Crystal; Space group; System; Method; Result; experiment
F4O2Rb2Te; I4/m; ε = -2.4% along [001], all other strain components zero; HSE06; calculated lowest direct bandgap 5.330 eV; -
CGe3Si2; Imm2; -; GFN1-xTB (tight binding); "DOS near E_F (about ±0.4 eV) 0.070 states/eV per atom; isotropic shear modulus μ (Hill approximation) 43.04 GPa; Hill Young's modulus E_H 111.4 GPa; frequency of the highest optical mode at Γ in the computed cell 497.6 cm^-1; enthalpy of mixing ΔH_mix from the Imm2 end members Si5C and Ge5C 148.3 meV/atom; Poisson's ratio (Voigt–Reuss–Hill average) 0.294"; -
ordered In0.2Al0.8P0.2As0.8; R3m; [0001] axis strained uniaxially by -0.75%; GFN1-xTB (tight binding); volume 22.5 Å³/atom; -
Ta2VN3; P63/mmc; -; PBEsol; K_0 345 GPa; -
rocksalt CTi; Fm-3m; [111] axis strained uniaxially by +2%; PBEsol; volume 10.0 Å³/atom; unstrained CTi (Fm-3m): volume 10.13 Å³/atom (diffraction)
chalcopyrite As2CdSi; -; -; r2SCAN; volume 24.0 Å³/atom; -
MgPd5; Cmmm; at 3 GPa; LDA; DOS near E_F (about ±0.2 eV) 0.985 states/eV per atom; -
BeZnTe2; R3m; +1.2% biaxial strain in the (0001) plane; PBEsol; volume 25.4 Å³/atom; -